Calculated properties

When TaWN₂ (tantalum tungsten nitride) (Pmm2) is calculated with r²SCAN, the N(E) within ~0.4 eV of EF is 0.378 states/eV per atom.
When orthorhombic perovskite magnesium metagermanate is calculated with GGA-PBEsol, the electron effective mass m* is 0.38 mₑ.
We ran DFT-LDA on 2H-SnS2 (P-3m1) and found that its calculated band gap Eg is 1.01 eV. In the lab, it shows a band gap of 2.2 eV (2H, indirect).
When Ta4Mo2SiCN4 (Imm2) is calculated with revTPSS (remark: doubtful: it includes the strain energy of another functional's geometry), the formation energy from the elements is -0.48 eV/atom.
When WSSe (Cm) is calculated with DFT-LDA (remark: doubtful), the electron effective mass m* is 0.50 mₑ.
We ran HSE06@PBE on the (100) surface plane of beta-NaFeO2-type magnesium silicon nitride (slab thickness = 13.3 Å) and found that its calculated band gap Eg is 3.48 eV. In experiments on bulk MgSiN2 (wurtzite-type superstructure, orthorhombic, Pna21), the band gap is 5.6 eV (powder, X-ray absorption and emission spectroscopy).
We ran GGA-PBE on a (010) thin film of NiPdGeSi (~12 Å thick, indexed on the ordered crystal's axes, outermost Ge replaced by Sn) and found that its mean nearest-neighbour distance is 2.411 angstrom, its z_max − z_min of the atomic positions is 11.34 angstrom and its dNN between a substituted site and the rest of the film is 2.638 angstrom.
When the (110) surface plane of rock-salt tantalum carbide (slab thickness = 11.0 Å) is calculated with GGA-PBE, the electron work function is 4.08 eV. In experiments on TaC (Fm-3m), the work function is 3.93 eV (298 K).
We ran r²SCAN on the (010) surface plane of baddeleyite (zirconia) (slab thickness = 10.5 Å) and found that its calculated band gap Eg is 2.49 eV. As measured, bulk ZrO2 (P21/c) has a band gap of 5.5 eV.
When the (100) surface of SrCl2 (Pnnm) (6.6 Å film) is calculated with HSE06@PBE, the electron affinity (EA) is 2.07 eV.
We ran GGA-PBEsol on a two-dimensional (2D) nanosheet of HgGeBr₆ and found that its valence band maximum below the vacuum level is 6.78 eV.
We ran PET-OMAD-S+D3(BJ) (machine-learned potential) on a two-dimensional (2D) nanosheet of ordered W₀.₅Mo₀.₅STe (Cm) (number of layers: 1) and found that its formation energy from the elements is -0.40 eV/atom.
We ran PET-OMAD-S (machine-learned potential) on the (112̄0) surface plane of HfMoN₂ (hafnium molybdenum nitride) (P6̄m2) (slab thickness = 7.3 Å) and found that its surface energy per unit area is 2.31 J/m2.
We ran DFT-LDA on MoTe2 (P21/m) (remark: doubtful: it includes the strain energy of another functional's geometry) and found that its formation energy from the elements is -0.27 eV/atom. Experiment gives it a formation enthalpy of -84 kJ/mol, or -0.2902 eV/atom (powder, 298.15 K, quoted from O'Hare and Hope).
We ran GGA-PBE on rutile vanadium dioxide (P4₂/mnm) and found that its N(E) within ~0.2 eV of EF is 0.509 states/eV per atom, its spin polarization near the Fermi level is 96.30 % and its maximum local spin moment is 0.833 μB.
We ran revPBE on Cl_S (site 2 of 2) in 4H-zinc sulfide (biaxial ε∥ = +2.4% on (0001), 25% Cl) (remark: doubtful) and found that its M_tot per cell is 0.225 μB and its maximum local spin moment is 0.062 μB.
We ran AM05 on the (010) surface plane of monoclinic gallium(III) sulfide (Cc) (slab thickness = 13.1 Å) (remark: doubtful: it includes the strain energy of another functional's geometry) and found that its surface energy per unit area is 0.44 J/m2.
When neutral V_Si in TiSi₂O₆ (C222) (36-atom supercell, referenced to the pure elements) is calculated with r²SCAN, the defect formation energy is 14.26 eV.
We ran GGA-PBEsol on gallium nitride and found that its cell parameter a is 3.183 angstrom and its unit cell dimension c is 5.186 angstrom. Experiment gives it a = 3.189, c = 5.182 Å (hexagonal, 300 K).
When P_O (next to 2 Mg and 4 Zn) in ordered Mg₀.₂₅Zn₀.₇₅O (Pm3̄m) (1/16 substitution) is calculated with PBE+U (remark: doubtful: the moment doesn't fit the electron count, so bands are partly filled on this k-mesh), the calculated widest DOS gap near the Fermi level EF is 0.885 eV and the calculated gap between the highest occupied and lowest unoccupied levels is 0.000 eV. In experiments on Mg0.25Zn0.75O (alloy, P63mc), the band gap is 3.83 eV (film, optical absorption).
When the (112̄0) surface plane of SrPtAs (strontium platinum arsenide) (P6₃/mmc) (slab thickness = 6.4 Å) is calculated with PW91 (remark: doubtful: it includes the strain energy of another functional's geometry), the surface energy per unit area is 0.97 J/m2.
We ran DFT-LDA on the (010) surface plane of ordered CdSe₀.₂Te₀.₈ (R3m) (slab thickness = 9.1 Å) and found that its electron affinity (EA) is 4.23 eV.
When the (010) surface plane of Ge₂N₂O (Cmc2₁) (slab thickness = 11.7 Å) is calculated with HSE06@PBE, the valence band maximum below the vacuum level is 7.51 eV.
We ran PET-MAD-S 1.6 (machine-learned potential) on the (100) surface plane of Na₂MgCl₄ (sodium magnesium chloride) (Pbam) (slab thickness = 10.3 Å) and found that its surface energy per unit area is 0.40 J/m2.